r²SCAN+rVV10 gives Tl3Sc3PaS8 (space group R-3m) a volume of 25.1 Å³ per atom.

r²SCAN+U predicts that NiCoGeO4 (space group P4122) has a volume of 10.3 Å³ per atom.

r²SCAN gives TiCr3Pd12 (space group P4/mmm) a volume of 14.8 Å³ per atom.

r²SCAN+rVV10 gives SrCaCe2As4 (space group P2/m) a volume of 27.3 Å³ per atom.

r²SCAN gives Ba2In5Sn3 (space group Ibam) a volume of 31.4 Å³ per atom.

r²SCAN predicts that InNbSeS (space group P3m1) has a volume of 22.4 Å³ per atom.

Measurements on C14H20O8 (C2) find a volume of 8.98 Å³/atom (298 K, diffraction). r²SCAN+rVV10 gives C14H20O8 (space group C2) a volume of 8.4 Å³ per atom.

r²SCAN+rVV10 predicts that BaLa2Se3 (space group P-3m1) has a volume of 30.3 Å³ per atom.

r²SCAN predicts that Mg8Pd2Ag (space group Cm) has a volume of 19.1 Å³ per atom.

r²SCAN gives TlCuTeS3 (space group Cmcm) a volume of 22.7 Å³ per atom.

Measurements on PuIr2 (Fd-3m) find a volume of 17.66 Å³/atom (diffraction). r²SCAN gives cubic Laves phase PuIr2 a volume of 18.0 Å³ per atom.

In the lab, C5H12CuN2O4 (P-1) shows a volume of 8.57 Å³/atom (123 K, diffraction). r²SCAN+rVV10 predicts that C5H12CuN2O4 (space group P-1) has a volume of 8.2 Å³ per atom.

r²SCAN predicts that Sr2Pd2Zn3 (space group C2/m) has a volume of 21.8 Å³ per atom.

r²SCAN predicts that TiRhPd (space group P6_3/mmc) has a volume of 14.7 Å³ per atom.

r²SCAN+rVV10 predicts that C10H12Br2O4 (space group P2_1/c) has a volume of 10.3 Å³ per atom.

r²SCAN gives EuGeRuO6 (space group P312) a volume of 12.3 Å³ per atom.